DFT results

monoclinic Mn2NbS6 (C2/m)
functional: r²SCAN
V_avg (vs. Li, lower cutoff 0.05 V): 1.58 V
specific capacity for lithium down to 0.05 V: 814 mAh/g
ΔV/V_0 after Li uptake to a lower cutoff of 0.05 V: 78 %

cubic ordered W0.25Mo0.75(210) surface (Fm-3m)
functional: r²SCAN
workfunction: 4.1 eV

A15 Ti3Ir (Pm-3n)
functional: r²SCAN
maximum local magnetic moment: 0.34 μ_B
saturation magnetic polarisation J_s: 0.07 T
absolute DOS spin polarization at E_F: 1 %
energy change from FM to the most stable non-FM ordering: -4 meV per magnetic atom

cubic Ni2TiAl(211) surface (Fm-3m), no spin
functional: r²SCAN
surface energy σ: 2.3 J/m²

monoclinic CaSbO2I (P21/m)
functional: r2SCANh
V/N: 22 Å³/atom

tetragonal LiZrGa (P4/nmm)
functional: r²SCAN
net spin moment: 0.0 μB per atom

Ta5GaB2 (I4/mcm), (110) surface
functional: r²SCAN
surface energy σ: 3.0 J/m²

Fe5Ni4 (I4/mmm)
functional: r²SCAN
K_0: 189 GPa

orthorhombic NdCrO3
functional: derived from the RPA on the spins' coupling (on r2SCAN+U's orbitals)
ΔE_RPA = E(FM) − E(lowest antiparallel order): 50 meV per magnetic atom

monoclinic Na2MnTiS4(111) surface (P2/m)
functional: r²SCAN
workfunction: 4.4 eV

monoclinic Pb3AsI3 (P21/m)
functional: r2SCAN+rVV10, under hydrostatic pressure
bulk modulus from hydrostatic compression: 23 GPa

tetragonal Ba4Ta4O11 (P4/mmm)
functional: r²SCAN
mass per unit volume: 8.81 g/cm³
energy above the lowest-energy combination of other phases: 130 meV atom⁻¹
energy of cohesion: 6.70 eV/atom
N(E_F): 0.21 per eV per atom

orthorhombic ZnGeAsP(011) surface (I212121)
functional: r²SCAN
surface energy σ: 0.8 J/m²

rhombohedral MgGa2Te2S2 (R-3m)
functional: r2SCAN+rVV10
K_0: 33 GPa

NbRh4In3 (I4/mmm), (114) surface
functional: r²SCAN
workfunction: 4.6 eV

LaPtSi2 (Cmcm)
functional: r²SCAN
heat of formation: -1.1 eV/atom

La2Hf2O7 (Ama2)
functional: r²SCAN
mass per unit volume: 8.01 g/cm³
energy of cohesion: 7.46 eV/atom
experiment: La2Hf2O7 (pyrochlore, Fd-3m): density 7.84 g/cm³

orthorhombic Nb5Ge4 (Pnma)
functional: r²SCAN
heat of formation: -0.5 eV/atom

tetragonal LiScO2 (I41/amd)
functional: r2SCANh
heat of formation: -3.3 eV/atom

V2Mn4Al3 (P-3m1), (01-12) surface
functional: r²SCAN
surface energy σ: 2.0 J/m²

tetragonal Ba4Hf3O10 (I4/mmm)
functional: a learned potential, Reuss's bound at 300 K, on a structure that the potential relaxed and DFT didn't
Reuss bulk modulus at room temperature from a machine-learning interatomic potential: 143.1 GPa

trigonal Sc3OsCu2 (P-3m1), pH: 7
functional: a Pourbaix diagram (r2SCAN, with tabulated energies of ions and oxides)
Gibbs free energy relative to the stable Pourbaix phases at 0 V and pH 7: 2.50 eV/atom
fraction of non-O, non-H atoms dissolved or released as gas at pH 7 and 0 V: 0.00 %
Pilling–Bedworth ratio for the O-containing solids formed at pH 7 and 0 V: 0.9

tetragonal Ba3SrCa2Mo2O12(111) surface (P-4m2)
functional: r²SCAN
surface energy σ: 1.0 J/m²

orthorhombic Sc4ZnS2 (Cmcm)
functional: r²SCAN
V/N: 20 Å³/atom

monoclinic AuPO4 (C2/c)
functional: HSE06
computed minimum direct band gap: 3.56 eV

BaGa4Se7 (Pc)
functional: G₀W₀@r2SCAN, before the exciton
computed G₀W₀ quasiparticle gap (excitonic effects neglected): 3.03 eV

tetragonal Rb2KScF6
functional: r²SCAN
computed bandgap energy: 7.5 eV

AlAsO4 (I-4), (301) surface
functional: r²SCAN
remark: may be polar
surface energy σ: 1.3 J/m²

orthorhombic Mg(NH3)2Cl2(031) surface (Imma)
functional: r2SCAN+rVV10
surface energy σ: 0.3 J/m²

rhombohedral Sc2GeTe (R-3m)
functional: r2SCAN+rVV10
G-modulus: 47 GPa
Young's modulus (Y): 115 GPa

Fe5Co3 (Im-3m)
functional: PBEsol
V/N: 11 Å³/atom

Cs3Te22 (I4/m), (100) surface
functional: r²SCAN
surface energy σ: 0.1 J/m²